Computed values

compound; space group; case; experiment; functional; remark; result
Cu4Hg2PbGeS6Se2; #8; -; -; N12; doubtful: it includes the strain energy of another functional's geometry; formation energy -0.18 eV/atom
Na4MoN2O2; #2; -; -; HSE06; -; "calculated max. energy gap near EF 3.472 eV; calculated electronic gap between occupied and empty levels 3.472 eV"
NiSiP2; #156; tin dopant on a silicon site (Sn_{Si}), 11.1% Sn; -; vdW-DF-cx; doubtful: this method may have relaxed the cell to another structure than the given one; electronic DOS in a window of about ±0.4 eV centered on the Fermi energy 0.360 states/eV per atom
Ti3Nb2C2N3; I4/mmm; (001) surface, 10.8 Å film; -; PBEsol; -; electronic DOS in a window of about ±0.2 eV centered on the Fermi energy 0.367 states/eV per atom
Ca-Pd-Al compound Ca2PdAl3; #194; -; -; PBEsol; -; electronic DOS in a window of about ±0.4 eV centered on the Fermi energy 0.422 states/eV per atom
ordered RhAl0.625Ga0.375; #1; -; -; LDA; doubtful: it includes the strain energy of another functional's geometry; mixing energy relative to RhAl and RhGa in the P213 structure -0.102 meV per atom
Fr4HfTe4 (francium hafnium telluride); #121; (1 1 0) surface, 10.9 Å film; -; HSE06; -; calculated Eg^dir 2.644 eV
InSbTe2S; #8; -; -; SCAN+rVV10; -; formation energy -0.27 eV/atom
MgHgPbGeAs4; #5; -; -; r²SCAN0; doubtful: the run may have ended in a false, metastable or unconverged electronic or spin state; calculated VBM–CBM gap 0.32 eV
Cd5Zn2S7 (cadmium zinc sulfide); #8; neutral sulfur monovacancy (V_{S}) (site 4 of 7), 28-atom cell; -; PBE0; -; "calculated max. energy gap near EF 2.873 eV; calculated electronic gap between occupied and empty levels 2.873 eV"
Pd-In-Sn compound Pd3InSn2; #63; (1 0 0) surface, 12.2 Å film; -; HSE06; doubtful: it includes the strain energy of another functional's geometry; E_surf 1.06 J m-2
cotunnite lead dichloride; -; -; volume = 25.91 Å³/atom (diffraction); PBEsol; -; V/N 26.1 Å3/atom
(11-20)-oriented KRuTeO6 surface; #149; 7.8 Å film; -; PBEsol; not the ground state; calculated VBM–CBM gap 0.00 eV
DyCu4In; F-43m; Sn substituting for In, 1 in 4; -; HSE06; doubtful: it includes the strain energy of another functional's geometry; substitution energy -3.65 eV
BaMnRhP2 (barium manganese rhodium phosphide); #22; -; -; PBEsol; -; "lattice parameter a 5.534 Å; b-axis length 5.536 Å; lattice constant c 12.09 Å; mass per unit volume 6.405 g/cm³; mean NN distance 2.483 Å; mean P–neighbor distance (4 nearest neighbors) 2.268 Å"
Sr2GeNAs; P21/m; (010) surface, 7.9 Å film; -; r2SCAN; -; E_surf 0.53 J m-2
(11-20)-oriented CaZnSbH surface; #166; 10.8 Å film; -; PBEsol; -; calculated VBM–CBM gap 0.79 eV
In4AlP4Sb; Cm; neutral In vacancy (site 2 of 4), 30-atom cell; -; LDA; doubtful: the moment doesn't fit the electron count, so bands are partly filled on this k-mesh; "cell spin magnetic moment 0.803 Bohr magnetons; max. atomic spin moment ms 0.248 Bohr magnetons"
La3Ir2; R-3; Hf substituting for La (14-fold site), 1 in 18; -; r²SCAN+SOC; -; substitution energy 0.08 eV
monoclinic FeAsO4; P21/c; (001) surface, 11.0 Å film; -; r2SCAN; not the ground state; magnetization M 0.72 Bohr magnetons per atom
La2CoSi (lanthanum cobalt silicide); #160; (11-20) surface, 6.1 Å film; -; HSE06; -; electronic DOS in a window of about ±0.2 eV centered on the Fermi energy 0.717 states/eV per atom
Ag-Cu compound Ag2Cu7; #162; -; -; r2SCAN; -; V/N 12.9 Å3/atom
ordered AlAs0.25Sb0.75; #156; neutral antimony monovacancy (V_{Sb}) (site 2 of 3), 72-atom cell; -; PBEsol; doubtful: the moment doesn't fit the electron count, so bands are partly filled on this k-mesh; "cell spin magnetic moment 0.738 Bohr magnetons; max. atomic spin moment ms 0.072 Bohr magnetons"
MnPt2Cu6; C2/m; (100) surface, 5.3 Å film; -; LDA; not the ground state; "electronic DOS in a window of about ±0.2 eV centered on the Fermi energy 0.418 states/eV per atom; spin polarization near the Fermi level -15.70 %; max. atomic spin moment ms 3.570 Bohr magnetons"
Ga2SSeTe; Cm; (010) surface, 3.9 Å film; -; MS1; -; conduction band minimum below the vacuum level 3.35 eV
ZrNi3Ge2 (zirconium nickel germanide); #194; -; -; r2SCAN; -; formation energy -0.52 eV/atom
TiMoSi4; C2/m; -; -; PBEsol; -; formation energy -0.44 eV/atom
Ni-Ag-Cu-Al compound NiAgCu2Al6; #156; (11-20) surface, 6.2 Å film; -; PBEsol; -; WF 4.61 eV
Rb2NaMnF6 (rubidium sodium manganese fluoride); #139; -; volume = 15.15 Å³/atom (diffraction); PET-OMat-S (machine-learned potential); -; V/N 16.0 Å3/atom
NdCrO4; I41/amd; (110) surface, 5.1 Å film; -; PBEsol; -; WF 4.49 eV
Cd4Zn2Se3Te3; #156; copper dopant on a cadmium site (Cu_{Cd}) (site 3 of 4), 1 in 12; -; HSE06; doubtful: it includes the strain energy of another functional's geometry; substitution energy 1.17 eV
ScBiSe3 (scandium bismuth selenide); #11; -; -; r2SCAN; -; me* 0.65 m₀